2H-Te₂W, +2.4% (0001) biaxial strain, out-of-plane dimension fixed / HSE06 hybrid DFT / calculated smallest direct gap: 1.091 eV
1T-HfS₂, +3% strain along [11̄00], no Poisson relaxation / M11-L / calculated smallest direct gap: 1.925 eV
Au₄Cs₂KRbSe₄ (Imm2), +2% uniaxial deformation along [100] / HISS / calculated smallest direct gap: 3.167 eV
ilmenite-type MgGeO3 (R-3), +3% biaxial strain in the (10-10) plane, other dimensions held / ωB97X / calculated smallest direct gap: 10.59 eV; vs experiment: unstrained MgGeO3 (Pbca): optical gap = 5.68 eV (polycrystal, 295 K, diffuse reflectance)
GePt₂SiTi₂ (P4̄m2), (001) plane strained biaxially by +2.4% / HSE06 hybrid DFT / calculated smallest direct gap: 1.503 eV
CaSnO3 (Imma) / r²SCAN50+SOC / calculated smallest direct gap: 7.470 eV
GeS₃SeZn₂ (Cm) / HSE06 hybrid DFT / calculated smallest direct gap: 3.286 eV
K₂PbSTe (P2₁/m), [100]–[010] shear strain: +3.6% / DFT (PBEsol) / calculated smallest direct gap: 1.407 eV
2H-Se₂W (P6₃/mmc) / HISS+SOC / calculated smallest direct gap: 1.718 eV; vs experiment: smallest direct gap = 1.69 eV (0 K, reflectance of the A exciton)
InO₄ScZn (Imma) / GW (G0W0 from PBE) / calculated smallest direct gap: 3.901 eV
rock-salt PbTe (Fm-3m), +2.25% uniaxial strain along [110], other dimensions held / DSH / calculated smallest direct gap: 1.017 eV; vs experiment: unstrained PbTe (rocksalt, Fm-3m): smallest direct gap = 0.32 eV (300 K)
Al₃As₈GaIn₄ (I4̄m2) / HSE06 hybrid DFT / calculated smallest direct gap: 1.214 eV / hole effective mass (harmonic mean over directions): 0.158 m0
Ba₂Br₂HgO₂ (C2/m) / DFT-LDA / calculated smallest direct gap: 3.508 eV
15R-SZn, (0001) plane strained biaxially by -0.8% / r²SCANh / calculated smallest direct gap: 3.465 eV; vs experiment: unstrained SZn (sphalerite, F-43m): band gap = 3.54 eV (298 K)
Nb₂O₅ (C2/m), +0.8% uniaxial deformation along [100] / DD-r²SCANH / calculated smallest direct gap: 5.251 eV; vs experiment: unstrained Nb2O5 (orthorhombic, Pbam): band gap = 3.5 eV
GeMg₂O₄ (Imma), same cell size and shape as Mg₂SiO₄ / HSE06 hybrid DFT / calculated smallest direct gap: 5.364 eV; vs experiment: GeMg2O4 (spinel, Fd-3m): optical gap = 5.1 eV (film, spectroscopic ellipsometry)
NaInS2 (P-3m1) / HSE06 hybrid DFT / calculated smallest direct gap: 3.096 eV / hole effective mass (harmonic mean over directions): 0.662 m0
Ba₃Ge₂SrTe₈ (Pm) / DFT-LDA / calculated smallest direct gap: 0.549 eV
CaSnTeO6 (P312) / TPSS / calculated smallest direct gap: 3.087 eV
B2NAs (P-4m2), at 5 GPa / HSE06 hybrid DFT / calculated smallest direct gap: 0.870 eV
NaCa2SbO (P4/mmm) / DD-RSH-CAM / calculated smallest direct gap: 1.406 eV
Al₂Na₂S₃Se (C2) / MGGAC / calculated smallest direct gap: 4.880 eV
Al₆Si₅ (R3̄c), same cell size and shape as Al₆Ge₅ / DFT-LDA / calculated smallest direct gap: 0.671 eV
K₂NbO₆Sb (Fm3̄m) / DSH / calculated smallest direct gap: 5.083 eV